With r2SCAN+D4, we obtain for NbO2 in P21/c a volume per atom of 12 Å^3/atom. Experiment gives NbO2 (I41/a) a volume of 11.71 Å³/atom (diffraction).

Calculations on MgMn3Ni4 in Im-3m with r²SCAN yield a volume per atom of 13 Å^3/atom.

With r2SCAN+U, we obtain for NaFe2OF5 in Imm2 a volume per atom of 13 Å^3/atom.

With r2SCAN+rVV10, we obtain for inverse Heusler Mn2NiSn a volume per atom of 15 Å^3/atom.

With r²SCAN, we obtain for Sr2NiSi3 in P6/mmm a volume per atom of 22 Å^3/atom.

Calculations on NpCuPO in P4/nmm with r²SCAN yield a volume per atom of 15 Å^3/atom. In the lab, it shows a volume of 14.57 Å³/atom (100 K, diffraction).

Calculations on YPt2Be2 in Fddd with r²SCAN yield a volume per atom of 16 Å^3/atom.

With r2SCAN+U, we obtain for SrMn2O4 in P21/m a volume per atom of 13 Å^3/atom.

With r²SCAN, we obtain for Ag2Ba2CoO2Se2 in I4/mmm a volume per atom of 20 Å^3/atom. As measured, it has a volume of 19.85 Å³/atom (298 K, diffraction).

With r²SCAN, we obtain for YTl2 in I4_1/amd a volume per atom of 27 Å^3/atom.

Calculations on Cu4TiSe4 in P-42m with r²SCAN yield a volume per atom of 20 Å^3/atom.

With r²SCAN, we obtain for BaAg2TiS4 in I-42m a volume per atom of 24 Å^3/atom.